Calculated properties

KLaHf2O6 [Pmm2] by PBE0@PBE => calculated Eg (direct) 6.628 eV
W3Ta3PtAg [Pmmm] by rev-vdW-DF2 => calculated bandgap 0.00 eV
alpha-BiI, applied [010]–[100] shear of +1.2% by r2SCAN+D3(BJ) => strain energy per atom 0.252 meV per atom, τ 0.166 GPa
Y4InN5 [R-3m] by PET-OMat-S (machine-learned potential) (remark: without LO-TO splitting) => ω_max(Γ) 551 cm⁻¹
ordered W0.5Mo0.5S2 [Pmma], lattice fixed to that of WMoSe4 by rev-vdW-DF2 => mean nearest-neighbor separation 2.443 Å, average distance from the S site to its 3 nearest neighbors 2.447 Å
MgHg2ZnS4 [Pmm2] by DFT (PBEsol) => cell volume per atom 23.1 A^3/atom
PdNi9Al2 [P4/mmm], under biaxial strain of -2% in the (001) plane by DFT (PBE) => cell volume per atom 11.4 A^3/atom
Fe4CoPtNi2 [P4/mmm] by DFT (r2SCAN) => total magnetic moment per atom 1.93 μ_B/atom
Co3NiSi4 [R3], +1.5% biaxial strain in the (0001) plane by DFT (PBEsol) => relative change in the (0001) interplanar spacing -1.092 %
SrPbF4 [R-3m], under biaxial strain of +2% in the (0001) plane by DFT (PBE) => calculated bandgap 4.71 eV
wurtzite CuCl, (0001) plane strained biaxially by +1%, remaining dimensions unchanged by PW91 (remark: without LO-TO splitting) => ω_max(Γ) 237 cm⁻¹ [experimental value: unstrained CuCl (F-43m): highest zone-centre phonon 166 cm⁻¹ (4.2 K, inelastic neutron scattering)]
wurtzite AlN [P6_3mc], lattice fixed to that of GaN by DFT (PBE) (remark: without LO-TO splitting) => ω_max(Γ) 632 cm⁻¹ [experimental value: AlN (F-43m): highest zone-centre phonon 646 cm⁻¹ (film, infrared spectroscopic ellipsometry)]
2H-InAs by PBE+D3(BJ) (remark: doubtful) => G_VRH 23.87 GPa, E_VRH 62.31 GPa, C11 87.00 GPa, C12 41.90 GPa, C13 29.37 GPa, C33 105.0 GPa [experimental value: InAs (F-43m): shear modulus 28 GPa, Young's modulus 74 GPa]
ordered K0.5Li0.5AuS [Amm2], under biaxial strain of +0.8% in the (001) plane by GW (G0W0 from PBE) => calculated bandgap 2.88 eV
Fe4Co3Pt [P4/mmm] by EAM (force field) => cell volume per atom 11.4 A^3/atom
CoAl5 [P2/m] by PET-OMat-S (machine-learned potential) => formation energy -0.12 eV per atom
ordered Mg0.5Zn0.5Te0.25Se0.75 [Fmm2], under biaxial strain of +0.75% in the (001) plane by SevenNet-0 (machine-learned potential) => cell volume per atom 26.9 A^3/atom
Mn2IrCoGe2 [P-6m2] by optB88-vdW (remark: doubtful: it includes the strain energy of another functional's geometry) => formation energy -0.05 eV per atom
GaBP2 [R3m], under biaxial strain of -4.5% in the (0001) plane by PET-OMat-S+D3(BJ) (machine-learned potential) => lowest zone-center optical phonon frequency (negative if imaginary) 131.2 cm⁻¹
HgGeNP [P-6m2] by rev-vdW-DF2 => formation energy 1.22 eV per atom
Zn2HfSiO6 [R3] by DFT (PBE) => formation energy -2.28 eV per atom
SnPb3S4 [Pm-3m] by DFT (PBEsol) (remark: without LO-TO splitting) => ω_max(Γ) 130 cm⁻¹
ordered PbS0.25Se0.75 [Imma] by DFT (PBE) (remark: doubtful: it includes the strain energy of another functional's geometry) => configurational energy (Pmm2 ordering taken as zero) -0.756 meV per atom
MgSnO3 [P4mm] by PBE+D3(BJ) => calculated Eg (direct) 1.382 eV
rutile HfO2 by revTPSS (remark: doubtful: it includes the strain energy of another functional's geometry) => formation energy -3.51 eV per atom [experimental value: HfO2 (phase not stated): formation enthalpy -1140 kJ/mol]
In2Al5P2As5 [R3m] by DFT (PBEsol) (remark: doubtful: it includes the strain energy of another functional's geometry) => formation energy -0.37 eV per atom
Ta2NbC3 [P3], lattice fixed to that of Ta2NbN3 by DFT (PBEsol) => mean nearest-neighbor separation 2.115 Å, average distance from the C site to its 5 nearest neighbors 2.132 Å
Si2GeO6 [C2] by PBE0@PBE => calculated bandgap 7.27 eV
Cs2CdSeSO6 [R3m], at 4.5 GPa by LAK (remark: doubtful) => hole eff. mass (directional harmonic avg.) 2.424 m_e
Cs4PbSnSe6 [Cm] by PET-OMat-S (machine-learned potential) => formation energy -0.87 eV per atom
Mg3Cd4HgTe8 [Pm] by revPBE => effective mass of electrons 0.11 m_e
ScCu2InO4 [C2/m], under uniaxial strain of -1.5% in the [001] direction by DFT (PBEsol) (remark: doubtful) => hole eff. mass (directional harmonic avg.) 2.951 m_e